## MnNiP (Pnma)
DFT-PBE results
density of states within about 0.4 eV of the Fermi energy: 0.584 states/eV per atom
spin polarization near the Fermi level: -43.85 %
maximum atom-resolved spin moment: 2.343 Bohr magnetons

## Na3Ag2F5 (Immm), point defect O_F (site 1 of 3), 20% O doping
DFT-PBE results
cell length a: 3.426 Å
unit-cell edge length b: 4.500 Å
unit-cell parameter c: 17.86 Å
average of the 6 shortest interatomic distances from the doping site: 2.367 Å
ΔV_atom/V_atom: -3.587 %

## TiSnS4 (C2/m)
optB88-vdW results
density of states within about 0.2 eV of the Fermi energy: 0.210 states/eV per atom

## β-ruthenium tetraphosphide, (010) facet, 13.2 Å thick
DFT-PBE results
average nearest-neighbor distance: 2.233 Å
film thickness t from the outermost nuclear positions: 12.55 Å
shortest nearest-neighbor distance: 2.164 Å

## corundum-type V2O3 (R-3c), (0001) surface, 4.8 Å film
DFT-PBE results
workfunction: 3.22 eV
measured: V2O3 (R-3c): work function = 4.9 eV (average for clean surface)

## Mo3ReS8 (Pmm2), neutral point defect V_S (site 3 of 4), 24 atoms/cell
PBE+D3(BJ) results
remark: doubtful
density of states within about 0.4 eV of the Fermi energy: 0.329 states/eV per atom

## Ga2AlP2As (P3m1), Te substituting for P (next to 1 Al and 3 Ga), 1 in 8
DFT (r2SCAN) results
cell length a: 3.971 Å
unit-cell parameter c: 9.620 Å
average of the 4 shortest interatomic distances from the doping site: 2.670 Å
ΔV_atom/V_atom: 3.744 %

## Pt3S2Se4 (C2/m), neutral Pt-on-S antisite, 27-atom cell, from the pure elements
DFT-PBEsol results
energy of formation: 0.59 eV

## CePt2Si2 (P4/nmm)
DFT-PBEsol results
remark: doubtful
density of states within about 0.2 eV of the Fermi energy: 0.984 states/eV per atom

## GaAlN2 (P4/mmm), (110) facet, 6.2 Å thick
HSE06@PBE results
calculated band gap Eg: 1.57 eV

## indium(III) antimonide (InSb), neutral point defect V_Sb, 32 atoms/cell
DFT-PBE results
average displacement of first-nearest-neighbor atoms away from the defect site: -0.095 Å
largest displacement magnitude among host-lattice atoms: 0.706 Å

## wurtzite AlAs (P63mc), Sn substituting for Al, 1 in 24
DFT-PBEsol results
substitutional energy: 1.64 eV

## silicon (Si)
DFT-PBE results
longitudinal acoustic velocity (polycrystalline average): 8.683 km s⁻¹
isotropic aggregate VS: 5.228 km s⁻¹
θD from elastic constants: 629.4 K
measured: longitudinal speed of sound = 8600 m/s, or 8.6 km/s, transverse speed of sound = 5.344 km/s (cubic, 0 K), Debye temperature = 645 K (compiled low-temperature limit)

## ScVSi4 (F222)
MACE-MPA-0 (machine-learned potential) results
Hill shear modulus: 89.51 GPa
Young's modulus (Voigt–Reuss–Hill average): 221.6 GPa

## TaNbAsP (Imm2)
PET-OMAD-S (machine-learned potential) results
formation energy per atom: -0.86 eV/atom

## YInAlN3 (Cm)
DFT (LDA) results
remark: doubtful: it includes the strain energy of another functional's geometry
formation energy per atom: -1.15 eV/atom